Calculated properties

wurtzite zinc sulfide [P6_3mc, no. 186], biaxially strained by -1.5% in the (0001) plane; DFT (PBE); lowest ω_opt(Γ) (< 0 if imaginary) 69.84 cm^-1; mean electronic dielectric constant ε∞ 5.850 [measured: unstrained ZnS (phase not stated): electronic permittivity = 5.2]
WMoSe4 [P-6m2], +1.2% shear strain between [1-100] and [11-20]; DFT (PBE); computed energy band gap 0.8 eV [measured: Mo0.5W0.5Se2 (monolayer, P63/mmc): optical gap = 1.57 eV (monolayer, 300 K, photoluminescence)]